Simulation summary

According to PBE+D3(BJ), TaMoSe$_{4}$ (Pmmn, orthorhombic) (+1.5% (010) biaxial strain) has a distance from molybdenum to the furthest atom in its first coordination sphere of 2.557 Å and an ε$_{⊥}$ (normal to the (010) plane) of -0.646 %.
At the MACE-MPA-0 (machine-learned potential) level, Zr$_{2}$SnGeO$_{8}$ (Cmm2, orthorhombic) shows a G$_{VRH}$ of 87.86 GPa, an E$_{VRH}$ of 227.1 GPa, a ν$_{H}$ of 0.292, a longitudinal sound speed in the polycrystalline material of 7.261 km/s, a v$_{t}$ (polycrystal) of 3.933 km/s and a Debye temperature from elastic wave velocities of 567.2 K.
At the DFT-PBEsol level, MgZnSiO$_{4}$ (Imma, orthorhombic) (-1.2% axial strain in the [001] direction) shows a unit-cell edge length a of 5.723 Å, a unit-cell parameter b of 5.812 Å, a unit cell dimension c of 8.015 Å, a ρ$_{calc}$ of 4.529 g/cc, an average nearest-neighbor distance of 1.779 Å and a shortest O–X distance (X in the first shell) of 1.668 Å.
At the DFT-PBEsol level, brannerite-type CdV2O6 (C2/m) (+3% biaxial strain in the (010) plane, other dimensions held) shows an average nearest-neighbor distance of 1.784 Å, a shortest V–X distance (X in the first shell) of 1.667 Å and a distance from vanadium to the furthest atom in its first coordination sphere of 1.863 Å.
According to PBE+U, TiSiO$_{4}$ (F$\bar{4}$3m, cubic) has a ν$_{H}$ of 0.393, a longitudinal sound speed in the polycrystalline material of 8.756 km/s, a v$_{t}$ (polycrystal) of 3.675 km/s and a Debye temperature from elastic wave velocities of 445.8 K.
At the SevenNet-l3i5 (machine-learned potential) level, Ba$_{2}$ZrTiO$_{6}$ (Fm$\bar{3}$m, cubic) (remark: without LO-TO splitting) shows a highest optical phonon frequency at Γ of 756 cm^-1.
According to HSE06@PBE, a sheet of Bi$_{2}$Se$_{2}$Te (in-plane strain: +0.75%, biaxial) has a valence band maximum below the vacuum level of 6.31 eV.
According to PW91, TiSnSe4 (P3m1) has a computed band gap of 0.00 eV.
At the DFT-PBEsol level, AlPO$_{4}$ (I$\bar{4}$, tetragonal) shows a ρ$_{calc}$ of 2.141 g/cc, a unit-cell edge length a of 5.050 Å, a unit cell dimension c of 7.417 Å and a mean distance d$_{avg}$ of the 4 nearest atoms from the P site of 1.533 Å. Experimentally, AlPO4 (berlinite, hexagonal, P3121) has a density of 2.618 g/cm³ (X-ray).
According to DFT-PBE, Pr$_{3}$CoGa$_{8}$Sn$_{2}$ (Pmmm, orthorhombic) has an enthalpy of formation of -0.47 eV atom⁻¹.
At the DFT-r2SCAN level, Hf$_{5}$C$_{2}$Ge$_{2}$Sn (R3m, rhombohedral) shows an atomic volume of 20.4 Å3/atom.
According to DFT-PBE, InSb (P6$_{3}$/mmc, hexagonal) has a bulk modulus B$_{0}$ of 46 GPa. Experimentally, InSb (zincblende, F-43m) has a bulk modulus of 47 GPa.
At the PET-OMat-S (machine-learned potential) level, Mn$_{4}$CoPtNi$_{2}$ (P4mm, tetragonal) shows a G$_{VRH}$ of 57.87 GPa, an E$_{VRH}$ of 154.9 GPa, a C$_{11}$ of 197.0 GPa, a C$_{12}$ of 124.1 GPa, a C$_{13}$ of 151.3 GPa and a C$_{33}$ of 196.8 GPa.
At the DFT-PBEsol level, YbZrWO6 (P4mm) (on the lattice of YbTiWO6) (remark: doubtful) shows a N(E) within ~0.2 eV of E$_{F}$ of 0.671 states/eV per atom.
At the DFT-HSE06 level, MgAl2S2Se2 (R-3m) (-0.8% biaxial strain in the (0001) plane) shows a computed direct band gap of 3.505 eV.
At the optB88-vdW level, calcite-type InBO$_{3}$ (R$\bar{3}$c, rhombohedral) (remark: doubtful: it includes the strain energy of another functional's geometry) shows an enthalpy of formation of -2.29 eV atom⁻¹.
According to DFT (LDA), CuO (P42/mmc) (remark: without LO-TO splitting) has a highest optical phonon frequency at Γ of 577 cm^-1. When CuO (monoclinic (tenorite), C2/c) is measured, the highest zone-centre phonon is 625 cm⁻¹ (powder, 300 K, Raman spectroscopy).
According to DFT-PBE, C11b NbSi$_{2}$ has a N(E) within ~0.2 eV of E$_{F}$ of 0.314 states/eV per atom and an average Fermi velocity of 6.766 10⁵ m/s.
According to DFT-PBE, Pb2ZrSnO6 (Pmm2) (-1% biaxial strain in the (001) plane) has a direction-averaged hole mass m$_{h}$ (harmonic mean) of 0.642 m_e, an energy difference ΔE with respect to the unstrained lattice of 1.997 meV per atom and an average in-plane normal stress (+ tensile, − compressive) of -2.062 GPa.
According to rev-vdW-DF2, IrPt$_{3}$Ge$_{2}$Si$_{2}$ (Pm, monoclinic) (+1% (001) biaxial strain) has a N(E) within ~0.2 eV of E$_{F}$ of 0.283 states/eV per atom, an energy difference ΔE with respect to the unstrained lattice of 2.735 meV per atom and an average in-plane normal stress (+ tensile, − compressive) of 2.694 GPa.
According to PBE+D3(BJ), Al$_{3}$P$_{2}$As (P3m1, trigonal) (with the lattice vectors of Ga$_{3}$P$_{2}$As) has a mean electronic dielectric constant ε$_{∞}$ of 8.478.
At the rigid-ion Morse (force field) level, GeSiO$_{4}$ (Cmmm, orthorhombic) shows a bulk modulus B$_{0}$ of 295 GPa.
According to DFT-PBEsol, BaGa$_{2}$As$_{2}$ (P2$_{1}$/c, monoclinic) (under biaxial strain of -4.5% in the (010) plane, other dimensions fixed) has an average in-plane normal stress (+ tensile, − compressive) of -6.139 GPa.
According to B3LYP, CdZn$_{4}$S$_{5}$ (I$\bar{4}$m2, tetragonal) has a computed direct band gap of 3.125 eV. Experiment gives CdZn4S5 (alloy, F-43m) a band gap of 3.25 eV (film, 190 nm, optical absorption).